- TaNbS4, 2D sheet: DFT-r2SCAN E_vac − E_F 6.15 eV
- 2H-AuAlO2(10-10), 7.6 Å slab: HSE06@PBE computed E_g^dir 2.656 eV
- CuInO2 (space group P3m1): SevenNet-0 (machine-learned potential) average volume per atom 14.2 Å^3/atom; vs measured: CuInO2 (R-3m): volume = 13.60 Å³/atom (diffraction)
- Hf2Nb4B2C3 (space group C2): PET-OMat-S (machine-learned potential) ΔE_f -0.67 eV per atom
- SnMo3S8 (space group P-6m2), neutral S-on-Mo antisite (site 2 of 2), 36-atom cell: PBE+D3(BJ) density of electronic states g(E) within roughly 0.4 eV on either side of the Fermi level 0.153 states/eV per atom
- PbS, sheet: DFT-PBE unit cell dimension a 3.939 Å, average nearest-neighbor distance 2.693 Å, height difference Δz between the highest and lowest atoms 1.442 Å, average distance between S and its 3 nearest neighbours 2.693 Å
- tetradymite-type Sb2SeTe2: PET-OMAD-S+D3(BJ) (machine-learned potential) average volume per atom 28.0 Å^3/atom; vs measured: volume = 30.32 Å³/atom (302 K, diffraction)
- GeBiSbTe4, neutral Te vacancy (next to 3 Bi) in a sheet, 28-atom cell: DFT-PBEsol (remark: doubtful) IP 4.83 eV
- MgCd4HgSeS5 (space group Cm): DFT-PBEsol average volume per atom 25.1 Å^3/atom
- In3GaSb4 (space group P-43m): MACE-MPA-0+D3(BJ) (machine-learned potential) average volume per atom 33.1 Å^3/atom
- alpha-GeSe (space group Pnma), sheet, 2 layers: WC electron affinity χ 3.65 eV; vs measured: GeSe (Pnma): electron affinity = 4.27 eV (ionisation energy less the band gap)
- Bi3SbS2Te2Se2 (space group Cm): HSE06+D3(BJ) (remark: doubtful: it includes the strain energy of another functional's geometry) E_mix (ref. Bi3SbS2Te4 and Bi3SbS2Se4, both Cm) -9.876 meV atom⁻¹
- 1T-TaS2, 2D sheet, layer number N = 1: DFT (LDA) density of electronic states g(E) within roughly 0.2 eV on either side of the Fermi level 0.506 states/eV per atom
- Ti2TaNi2Al11 (space group P4mm), neutral Ti on the Ni site (next to 12 Al), 32-site supercell: DFT-PBE mean radial displacement of the defect's first coordination shell (positive outward) 0.048 Å, displacement d_max of the most displaced host atom 0.123 Å
- MoPAs (space group Cmc21), (010) surface, 5.8 Å film: DFT-PBE density of electronic states g(E) within roughly 0.2 eV on either side of the Fermi level 0.809 states/eV per atom
- HfNiGeSi(100) (space group Pmn21), 3.9 Å slab: DFT-PBEsol computed energy gap 0.00 eV
- TaMo (space group Cmmm), W at the Ta position, 1 out of 16: DFT-PBEsol ΔE_sub -0.04 eV
- CdZn3Se4 (space group Pmm2), I at the Se position (next to 4 Zn), +1.2% equibiaxial strain in (100) ∥ cubic {110}, replacing 1 in every 16: DFT-PBE (remark: doubtful) ΔE_sub 1.30 eV
- WMoS4 (space group Pmmn): PBE+D3(BJ) unit cell dimension a 3.152 Å, cell length b 12.10 Å, lattice constant c 5.459 Å, volumetric mass density 6.509 g/cm^3, average nearest-neighbor distance 2.402 Å, mean layer spacing 6.050 Å
- NiO(001) (space group Fm-3m), 6.3 Å slab: revPBE (remark: not the ground state) density of electronic states g(E) within roughly 0.2 eV on either side of the Fermi level 0.760 states/eV per atom, max. atomic spin moment m_s 1.382 μ_B
- MgHgF4 (space group Cmmm), neutral Li interstitial, 24-atom simulation cell, -0.8% equibiaxial strain parallel to (100), a {110} plane of the underlying tetragonal lattice: AM05 computed energy gap between occupied and unoccupied states 0.000 eV
- alpha-Ta(110), 4.7 Å slab: MACE-MPA-0 (machine-learned potential) surface formation energy 2.22 J/m2; vs measured: Ta (bcc, Im-3m): mean surface energy = 2.9 J/m² (value for 0 K)
- BiSbTe3 (space group R-3m): DFT (LDA) ΔE_f -0.17 eV per atom
- Zn3SSeTe (space group P3m1): DFT-PBEsol (remark: doubtful: the gap is so narrow that the bands may be inverted) conduction-band effective mass 0.08 m_0